Simulation summary

Within r²SCAN+U, rhombohedral molybdenum trifluoride (No. 167) is found to have a K$_0$ of 26 GPa.
tetragonal La$_2$Pd$_2$In (No. 127) was studied in GGA-PBEsol, where its ρ$_{el}$-ph (T = 300 K, lowest-resistivity direction) equals 47.73 μΩ·cm, its ratio of the largest to the smallest principal resistivity equals 1.18, its Ziman resistivity ρ$_e$-ph at T = 77 K equals 11.36 μΩ·cm, its phonon-limited (1/ρ)(dρ/dT) at T = 300 K equals 0.343 % per K, its Drude relaxation time at 300 K equals 8.3 fs and its plasma frequency (PBEsol) equals 3.33 eV.
Within r²SCAN, a (001)-oriented surface of tetragonal Fe$_4$CoSi (No. 123) is found to have a surface energy of 2.3 J/m^2.
Within r²SCAN, the (11-1) surface of LiSrMgSiN3 (C2/m) is found to have a surface energy of 1.1 J/m^2.
zircon-type ScAsO4 (I41/amd) was studied in r²SCAN, where its volume per atom equals 12 Å3/atom.
In experiments on AlAs (F-43m), the highest zone-centre phonon is 363 cm⁻¹ (zinc blende, Raman). Within HSE, zinc-blende AlAs (F-43m) is found to have a maximum phonon frequency ω$_{max}$ at Γ (HSE06, no NAC) of 361 cm⁻¹, a HSE06 differential Raman cross section per unit volume of the most intense peak between 150 and 450 cm⁻¹ of 537.0 10⁻⁹ per cm and steradian, a total Raman scattering efficiency in the 150–450 cm⁻¹ range (HSE06, LO modes excluded) of 537.0 10⁻⁹ per cm and steradian, an area of the most intense Raman band in the 150–450 cm⁻¹ range as a percentage of the full-spectrum area (HSE06) of 100 % and a position of the strongest Raman peak between 150 and 450 cm⁻¹ (HSE06) of 361 cm⁻¹.
Within HSE, orthorhombic La$_3$ScS$_6$ (No. 58) is found to have a total magnetic moment per atom of 0.0 Bohr magnetons per atom.
Within Boltzmann equation in r²SCAN, tetragonal Cu$_2$InGaSe$_4$ (No. 121) is found to have a lattice thermal conductivity anisotropy ratio κ$_{max}$/κ$_{min}$ at 300 K (BTE, r2SCAN) of 1.13, a 300 K lattice thermal conductivity (LTC) in the lowest-κ direction from r2SCAN Boltzmann transport calculations of 6.33 W/mK, an average frequency-normalised phonon broadening at 300 K at the r2SCAN level of 2.8 % and an average lattice thermal conductivity at 300 K from the Boltzmann transport equation with r2SCAN of 6.88 W/mK.
cubic Ni$_3$Al$_7$ (No. 229) was studied in r²SCAN, where its E$_f$ equals -0.5 eV atom⁻¹.
orthorhombic calcium metaplumbate was studied in r²SCAN, where its total magnetic moment per atom equals 0.0 Bohr magnetons per atom.
Within r²SCAN+rVV10, orthorhombic MgSn$_2$O$_3$ (No. 63) is found to have a shear modulus G of 24 GPa and a Young's modulus of 60 GPa.
Within r²SCAN+rVV10, tetragonal V$_2$In (No. 139) is found to have an E$_f$ of 0.0 eV atom⁻¹.
Within r²SCAN+rVV10, a (110)-oriented surface of tetragonal In$_4$As$_3$Se (No. 121) is found to have a surface energy of 0.6 J/m^2.
monoclinic Mn$_6$Fe$_7$ (No. 12) was studied in r²SCAN, where its volume per atom equals 12 Å3/atom.
Within r²SCAN, orthorhombic AuTa$_3$O$_8$ (No. 72) is found to have an E$_f$ of -2.6 eV atom⁻¹.
Ba2Zn3Si (Fmmm) was studied in r²SCAN, where its total magnetic moment per atom equals 0.0 Bohr magnetons per atom.
Within r²SCANh, double perovskite Ca$_2$InTaO$_6$ is found to have a volume per atom of 12 Å3/atom.
cubic Pb$_2$MgTeO$_6$ (No. 225) was studied in HSE, where its calculated min. direct gap equals 4.22 eV.
tetragonal NaCuTe (No. 129) was studied in HSE, where its calculated E$_g$ equals 1.7 eV.
When Ni2V2O7 (P21/c) is measured, the volume is 11.33 Å³/atom (diffraction). Ni2V2O7 (P21/c) was studied in r²SCAN, where its volume per atom equals 11 Å3/atom.
Within r²SCAN+rVV10, hexagonal Li$_2$Ni$_{12}$P$_7$ (No. 174) is found to have a calculated E$_g$ of 0.0 eV.
Mg3ZnSe4 (Pmn21) (temperature: 900, bands: hse06, carriers: holes, doping: 19) was studied in perturbation theory (r²SCAN), where its AMSET input high-frequency relative permittivity equals 4.7.
monoclinic Ca$_3$Al$_2$P$_4$ (No. 15) was studied in HSE, where its calculated min. direct gap equals 1.93 eV.
Within r²SCAN+rVV10, tetragonal LiCuAl$_2$Te$_4$ (No. 82) is found to have a lattice thermal conductivity along the most conductive direction at 300 K (BTE, r2SCAN) of 7.30 W/mK.
Within a fit to the RPA's screening (on r²SCAN's bands), monticellite (calcium magnesium orthosilicate) is found to have a reciprocal screening length of 1.42 Å⁻¹.
Within r²SCAN, monoclinic Bi$_5$Ga$_2$O$_{12}$ (No. 12) (remark: the magnetic order is undecided) is found to have a total magnetic moment per atom of 0.1 Bohr magnetons per atom.
Within r²SCAN+rVV10, Sn3Te4 (R-3m) is found to have a shear modulus G of 10 GPa and a Young's modulus of 28 GPa.
Within r²SCAN0, K3Lu(PO4)2 (P-3) is found to have a total magnetic moment per atom of 0.0 Bohr magnetons per atom.
tetragonal RuPt$_3$ (No. 129) was studied in r²SCAN, where its mass per unit volume equals 19.20 g/cm^3, its energy above the convex hull of competing phases equals 2 meV per atom, its energy of cohesion equals 5.85 eV atom⁻¹ and its total density of states (TDOS) at E$_F$ equals 1.33 per eV per atom.
Within r²SCAN, orthorhombic YScS$_3$ (No. 62) is found to have a K$_0$ of 81 GPa.
A (001)-oriented surface of orthorhombic TmTa$_2$N$_4$ (No. 63) was studied in r²SCAN, where its surface energy equals 1.9 J/m^2.
Within r²SCAN+rVV10, a (111)-oriented surface of AuCu3-type ThSn$_3$ is found to have a surface energy of 0.8 J/m^2.